DFT results

Crystal & Space group & System & Method & Remark & Average volume per atom [Å^3/atom] & measured \\
\hline
CuAu-ordered AlGaN2 & - & external pressure of 12 GPa & PBEsol & - & 10 & - \\
SnPb2S3 & I4/mmm & -0.75% uniaxial strain along [001] & LDA & - & 24 & - \\
Al3Ga3NP5 & No. 8 & +3% [010] uniaxial strain & MACE-MPA-0+D3(BJ) (machine-learned potential) & - & 19 & - \\
thortveitite-type Cd2As2O7 & - & - & PBEsol & - & 14 & volume 13.55 Å³/atom (293 K, diffraction) \\
Zn3O2S & No. 44 & external pressure of 3 GPa & PBE & - & 14 & - \\
Ta3Si4As2 & No. 21 & - & PET-OMat-S (machine-learned potential) & - & 15 & - \\
WTi2Se6 & C2/m & - & GFN1-xTB (tight binding) & doubtful: it relaxed to a cell whose proportions differ from the given one's by over 8% & 19 & - \\
SnGeO2 & No. 129 & - & rVV10 & - & 17 & - \\
WMoSe4 & P-6m2 & - & GFN1-xTB (tight binding) & - & 19 & - \\
intermetallic LiZn2 & No. 191 & - & PET-OMat-S (machine-learned potential) & - & 15 & - \\
SnGeSi14 & P-42m & - & GFN1-xTB (tight binding) & - & 23 & - \\
intermetallic FeCoNi & No. 107 & biaxially strained by -2% in the (100) plane & PBE & - & 11 & - \\
D022 Al3Nb & No. 139 & - & PBEsol & - & 16 & - \\
tin zinc oxide (SnZnO2) & No. 99 & - & LDA & - & 16 & - \\
chromium selenide (Cr3Se4) & No. 12 & AFM stacking of FM (010) layers & LDA & - & 17 & - \\
Y2CdSe4 & P3m1 & at 1.5 GPa & PBE & - & 33 & - \\
Cu2SSe & P4mm & - & LDA & - & 17 & - \\
tantalum aluminum carbide (Ta2Al3C4) & No. 194 & - & PBE & - & 11 & - \\
InGa2N3 & C222 & - & GFN1-xTB (tight binding) & - & 14 & - \\
Li6HgO4 & P42/nmc & - & MACE-MPA-0 (machine-learned potential) & - & 10 & - \\
tantalum silicide (Ta3Si) & No. 86 & - & PET-OMAD-S (machine-learned potential) & - & 17 & - \\
zinc cadmium tungsten nitride (ZnCd2WN4) & No. 7 & biaxially strained by +0.75% in the (001) plane & SevenNet-0 (machine-learned potential) & - & 15 & - \\
TaV2NbSi4 & Pmmm & at 8 GPa & PET-OMat-S (machine-learned potential) & - & 14 & - \\
intermetallic Dy5NiPb3 & No. 193 & - & PBE & - & 27 & - \\
Nb2S3Se & P3m1 & - & GFN1-xTB (tight binding) & - & 16 & - \\
Ga2SbAs & Pmm2 & +2% biaxial strain in the (001) plane & PBE & - & 27 & - \\
dolomite-type SrB2SnO6 & No. 148 & biaxially strained by +1% in the (0001) plane & PBE & - & 12 & unstrained SrB2SnO6 (R-3): volume 11.82 Å³/atom (diffraction) \\
D022 Al3Ta & - & - & PBEsol & - & 16 & volume 15.75 Å³/atom (293 K, diffraction) \\
beta-RuTa & - & - & MACE-MPA-0 (machine-learned potential) & - & 16 & volume 16.19 Å³/atom (diffraction) \\
strontium hafnium titanium oxide (Sr2HfTiO6) & No. 38 & - & PBE & - & 13 & - \\
intermetallic Ir3Pd & No. 221 & - & LDA & - & 14 & - \\
Zr4S5Se3 & No. 6 & - & GFN1-xTB (tight binding) & doubtful: it relaxed to a cell whose proportions differ from the given one's by over 8% & 23 & - \\